Simulation summary

CdPbTe2 (P4/mmm), at a pressure of 4 GPa; r²SCAN; calculated energy gap: 0.0 eV
Hf3S5Se, ultrathin sheet; HSE06@PBE; calculated energy gap: 1.9 eV
FeLaSi (P4/nmm), at a pressure of 15 GPa; r²SCAN; calculated energy gap: 0.0 eV
ilmenite CdO3Ti, under biaxial strain of -1% in the (0001) plane; GLLB-SC; calculated energy gap: 5.2 eV; vs experiment: CdO3Ti (R-3): band gap 4.0 eV (film, 151.04 nm, UV-Vis transmission)
IrCo2Ni (P-6m2); WC; calculated energy gap: 0.0 eV
Ag2Se (Pn-3m), at a pressure of 0.5 GPa; LDA; calculated energy gap: 1.5 eV; vs experiment: Ag2Se (P212121) at ambient pressure: band gap 0.07 eV (approximate)
Cu2CdPbS4 (P4mm); r2SCAN+rVV10; calculated energy gap: 0.0 eV
Fe3Li3Se4 (Cm), keeping the Fe3Cu3Se4 lattice; PBE; calculated energy gap: 0.0 eV
CdSnSe2 (P-4m2); LAK; calculated energy gap: 0.6 eV
GeN4Pt2Zr (Cm); r²SCAN; calculated energy gap: 0.0 eV
rock-salt SeSr (Fm-3m); GW (G0W0 from PBE); calculated energy gap: 3.5 eV; vs experiment: band gap 3.81 eV (NaCl type, single crystal, 2 K, indirect, X conduction band to Gamma valence band)
CdI2-type Se2Sn, uniaxial strain ∥ [1-100]: -1.5%; HSE06@PBE; calculated energy gap: 0.8 eV; vs experiment: unstrained Se2Sn (1T layered hexagonal (trigonal), P-3m1): band gap 1.0 eV (optical absorption)